crystal  space group  system  observed  functional  volume [Å³ per atom]
ScGaAl2N4  Cm  -3% uniaxial strain along [010]  -  GGA-PBE  11.8
RuWO₅  I4mm  -  -  SevenNet-0 (machine-learned potential)  17.7
Re2RuPtSi2  Pmn21  -  -  MACE-MPA-0 (machine-learned potential)  13.8
NaO  Immm  -3.6% biaxial strain in the (010) plane  unstrained NaO (P-62m): volume 12.40 Å³/atom (diffraction)  GGA-PBE  13.0
ordered Hf₀.₂₅Ti₀.₇₅Si  Pm  -  -  rev-vdW-DF2  15.4
CuPt-ordered Ga2PAs  R3m  -  -  r²SCAN  21.4
W₃TiS₆Se₂  Imm2  -  -  PBE+D3(BJ)  18.2
SnSi3C4  P3m1  -  -  revTPSS  11.7
CsCl-type IrAl  -  -  -  GGA-PBE  13.8
Pt6TiSi2  P-6  -2% biaxial strain in the (0001) plane  -  PET-OMat-S (machine-learned potential)  15.1
K3Ta2NbO9  P-3m1  -  -  SevenNet-l3i5 (machine-learned potential)  13.2
HfTiO4  Pmn21  at 4 GPa  -  PET-MAD-S 1.6 (machine-learned potential)  11.3
CdHgSSe  P3m1  -0.75% uniaxial strain parallel to [112̄0]  -  PET-OMat-S (machine-learned potential)  28.4
Ga₂AlPAs₂  Cm  (001) in-plane biaxial strain of +1%  -  PET-OMAD-S (machine-learned potential)  22.1
LaScTiBiO₆  Pm  at p = 4 GPa  -  GGA-PBEsol  13.6
CoAlO₃  R3̄  at p = 6 GPa  -  AM05  8.4
NbSiC₂  P6₃mc  at p = 12 GPa  -  r²SCAN  11.7
GaAlAsBi  Pmm2  -1% uniaxial strain parallel to [001]  -  r²SCAN  27.1
Y3GeN3O2  Fmm2  -0.75% biaxial strain in the (001) plane  -  r²SCAN  12.5
Hf₂ZrN₂  R3̄m  (101̄0) in-plane biaxial strain of -1.2%  -  PET-OMAD-S (machine-learned potential)  13.6
LiBiS₃  R3̄c  -  -  GGA-PBE  23.2
CoNiSi₂  Pmc2₁  (010) in-plane biaxial strain of +3%  -  GFN1-xTB (tight binding)  13.3
ordered Zr₀.₅Ti₀.₅O₂  I4̄m2  -  -  r²SCAN  12.9
HfZrSnS6  P3m1  +1% biaxial strain in the (0001) plane  -  PBE+D3(BJ)  22.3